Computed values

- CNb (F4̄3m), +1.5% uniaxial strain along [111]: r2SCAN density of electronic states g(E) within roughly 0.2 eV on either side of the Fermi level 0.449 states/eV per atom, mean magnitude of the group velocity on the Fermi surface 5.771 10⁵ m/s, energy relative to the unstrained structure 2.146 meV per atom, uniaxial stress σ (positive in tension) 3.293 GPa
- AlNTi₃ (Pm3̄m), +1% uniaxial strain along [110]: HSE06 calculated E_gap 0.00 eV
- AgInO₄Sr₂ (P4/mmm): AM05 heat of formation -1.82 eV/atom
- Pb4Zr2Sb2O13 (Imm2), at 9 GPa: r2SCAN harmonic mean of the directional hole effective masses 0.886 m₀
- Al₃As₂P (P3m1): MS2 harmonic mean of the directional hole effective masses 0.349 m₀
- I₂La, atomically thin sheet, +0.8% biaxial strain in its plane: r2SCAN WF 3.82 eV
- Eu₂LiNa₃Si₈ (Ima2): PBE+U maximum spin magnetic moment on a single atom 6.740 μ_B
- ordered Mg₀.₅Cd₀.₅Te (P3m1), -0.75% biaxial strain in the (0001) plane: PBEsol harmonic mean of the directional hole effective masses 0.284 m₀, energy relative to the unstrained structure 0.884 meV per atom, mean in-plane stress (negative in compression) -0.507 GPa
- Fe₆MnPt (P4/mmm): LDA (remark: doubtful: it includes the strain energy of another functional's geometry) heat of formation -0.01 eV/atom
- Al₂LaO₆Y (Imm2): PBE heat of formation -3.27 eV/atom
- B₄CoFeNi₂ (Pm): LDA heat of formation -0.44 eV/atom
- MgZnAl4O8 (F-43m), at 5 GPa: PBE effective mass of electrons 0.36 m₀
- Nb3Mo3Al2 (Pmm2), +0.8% uniaxial strain along [100]: PBEsol average volume per atom 16.0 Å³/atom
- PbS₅Sn₄ (I4/mmm), +1.6% biaxial strain in the (001) plane, other dimensions held: MACE-MPA-0 (machine-learned potential) energy relative to the unstrained structure 5.435 meV per atom, mean in-plane stress (negative in compression) 2.046 GPa
- S₄Se₂Sn₃, atomically thin sheet, +0.75% uniaxial strain in its plane, at right angles to a shortest lattice vector: PBE+D3 calculated direct gap Eg,dir 1.077 eV
- Zr2N2S (P63/mmc), +3% uniaxial strain along [1-100], other dimensions held: PET-MAD-S 1.6 (machine-learned potential) energy relative to the unstrained structure 9.856 meV per atom, uniaxial stress σ (positive in tension) 7.109 GPa
- Ga2AsSb (Pmm2), +2% biaxial strain in the (001) plane: PBE average volume per atom 27.5 Å³/atom
- GeHfO₇Y₂ (Cm), +0.8% uniaxial strain along [010]: PBEsol distance from germanium to the furthest atom in its first coordination sphere 1.800 angstrom, average lateral strain -0.252 %
- Pt₂SSe₇Ti₂ (P3m1): HSE06 calculated E_gap 0.00 eV
- C₅V₃W₂ (I4̄m2): PBEsol calculated E_gap 0.00 eV
- Sn3Sb4 (P63/m): PET-MAD-S 1.6 (machine-learned potential) heat of formation 0.23 eV/atom
- Al₂InN₄Sc (P4/mmm): PET-OMat-S+D3(BJ) (machine-learned potential) B0 209 GPa
- MnNa₂O₅Si (P4/nmm): r2SCAN total magnetic moment per atom 0.00 μ_B/atom
- GePdPtSi (Pm), -4.5% biaxial strain in the (100) plane, other dimensions held: PET-MAD-S 1.6 (machine-learned potential) energy relative to the unstrained structure 74.64 meV per atom, mean in-plane stress (negative in compression) -19.29 GPa
- ferroelectric LiNbO3 (R3c), -1.5% uniaxial strain along [11-20], other dimensions held: PET-OMAD-S (machine-learned potential) (remark: without LO-TO splitting) highest Γ-point phonon frequency 869 cm^-1 [experimental value: unstrained LiNbO3 (R-3): highest zone-centre phonon = 738 cm⁻¹ (powder, Raman scattering)]
- As₃BGa₂ (P3m1), at 1.5 GPa: r2SCAN average volume per atom 19.4 Å³/atom
- AlCo₄Eu (P6/mmm): PBE+U cell parameter a 8.826 angstrom, lattice constant c 3.980 angstrom
- Cd₄O₄PY (P4/mmm), +0.8% biaxial strain in the (001) plane: CHGNet 0.3.0 (machine-learned potential) energy relative to the unstrained structure 1.260 meV per atom, mean in-plane stress (negative in compression) 1.495 GPa
- Al₂Ge₂S₅, atomically thin sheet: PBE calculated direct gap Eg,dir 1.109 eV
- Ca3AsSb (Pmm2), +2% biaxial strain in the (001) plane: B3LYP calculated E_gap 1.76 eV
- SiSn (Cm), +2% biaxial strain in the (001) plane, other dimensions held: PBEsol energy relative to the unstrained structure 9.029 meV per atom, mean in-plane stress (negative in compression) 2.607 GPa
- NNbO₃Zr (P2₁): PBEsol average volume per atom 11.2 Å³/atom